DFT results

## Ho₂AlSi₂ (P4/mbm, No. 127)
a learned potential, at 300 K with vibrations, on a structure that the potential relaxed and DFT didn't results
V(300 K) from an ML potential including phonons: 19.72 Å^3/atom
lab value: Ho2AlSi2 (Immm): volume 19.78 Å³/atom (diffraction)

## HoPd₇Ge₂ (I4/mmm, No. 139)
a learned potential, at 300 K with vibrations, on a structure that the potential relaxed and DFT didn't results
V(300 K) from an ML potential including phonons: 16.43 Å^3/atom

## K₄CaMg₃F₁₂ (Im3̄m, No. 229)
a learned potential, at 300 K with vibrations, on a structure that the potential relaxed and DFT didn't results
V(300 K) from an ML potential including phonons: 13.77 Å^3/atom

## CsKBa₂Bi₂ (P3̄m1, No. 164)
a learned potential, at 300 K with vibrations, on a structure that the potential relaxed and DFT didn't results
V(300 K) from an ML potential including phonons: 41.15 Å^3/atom